First-principles data

HSE06 gives ZnS2 (Pa-3) (r²SCAN-relaxed geometry) a calculated E_g of 2.51 eV. When it is measured, the band gap is 2.7 eV.

evGW0 gives KH3Se2O6 (Pbcn) (using the r2SCAN-rVV10 relaxed structure) a calculated E_g of 7.97 eV. As measured, it has an optical gap of 4.88 eV (single crystal, 293 K, optical absorption edge).

HSE06 gives NaYbS2 (R-3m) a calculated E_g of 2.24 eV. When NaYbS2 (R-3m) is measured, the band gap is 2.7 eV (optical absorption).

r2SCAN0 predicts that Tl2Te3 (Cc) has a calculated E_g of 1.69 eV. Experiment gives Tl2Te3 (C2/c) a band gap of 0.7 eV (single crystal, conductivity and Hall effect).

HLE17 gives B2 CsAu (r²SCAN-relaxed geometry) a calculated E_g of 1.46 eV. Experimentally, it has an optical gap of 2.6 eV (CsCl type, 298 K).

revTPSS gives VOCl (Pmmn) (remark: it relaxed far from the starting structure) a calculated E_g of 0.69 eV. When VOCl (Pmmn) is measured, the band gap is 2.1 eV.

B3LYP predicts that SmBiW2O9 (Pnma) (r²SCAN-relaxed geometry) (remark: 4f levels left out) has a calculated E_g of 4.80 eV.

r2SCAN gives CsMnBr3 (P63/mmc) a calculated E_g of 3.32 eV.